First-principles data

Experiment gives unstrained BaTiO3 (P4mm) a volume of 12.86 Å³/atom (diffraction). According to LAK, tetragonal BaTiO₃ ((100) plane strained biaxially by +1.5%) has a volume of 13.8 Å3/atom. According to PBE, Ti2NbVSi4 [Pmmm] (+1.5% biaxial strain in the (001) plane) has a volume of 14.8 Å3/atom.